Calculated properties

## rhombohedral BeZn3Te3S [#160]
hybrid DFT (HSE06) results
remark: doubtful: it includes the strain energy of another functional's geometry
formation energy per atom: -0.63 eV/atom

## tetragonal ordered Sn0.5Ge0.5As [#122]
optB86b-vdW results
electronic DOS in a window of about ±0.2 eV centered on the Fermi energy: 0.309 states/eV per atom

## HgAsP [C2], -3.6% uniaxial strain along [010], other dimensions held
DFT-PBEsol results
electronic DOS in a window of about ±0.2 eV centered on the Fermi energy: 0.300 states/eV per atom
σ (uniaxial, tension positive): -4.838 GPa

## triclinic C14H14N4O4 [#2], P = 1 GPa
PET-MAD-S 1.6+D3(BJ) (machine-learned potential) results
lowest optical phonon frequency at Γ (imaginary shown as negative): 78.51 cm-1

## hexagonal NaSrSb [#194]
AM05 results
cell volume per atom: 31.3 Å^3/atom

## Zr3Al2 [P4/mbm], at 10 GPa
DFT-PBEsol results
cell volume per atom: 18.5 Å^3/atom

## monoclinic La2Si2O7 [#12]
DFT-PBEsol results
cell volume per atom: 14.5 Å^3/atom
experiment: La2Si2O7 (P-1): volume = 13.17 Å³/atom (diffraction)

## orthorhombic KCaNb2O6 [#65], [010]–[001] shear strain: +4.5%
optB88-vdW results
electronic DOS in a window of about ±0.2 eV centered on the Fermi energy: 0.181 states/eV per atom

## monoclinic Hf2NbSnS8 [#10], uniaxial strain ε = -2% along [001]
optB88-vdW results
electronic DOS in a window of about ±0.4 eV centered on the Fermi energy: 0.282 states/eV per atom

## Bi2WO6 [Aea2], -1% biaxial strain in the (100) plane
DD-RSH-CAM results
theoretical electronic band gap: 4.06 eV

## orthorhombic BTe [#42]
hybrid DFT (HSE06) results
theoretical electronic band gap: 1.97 eV

## tetragonal TlAu2PO4 [#121]
hybrid DFT (HSE06) results
theoretical minimum direct band gap: 2.077 eV
median optical excitation energy: 7.324 eV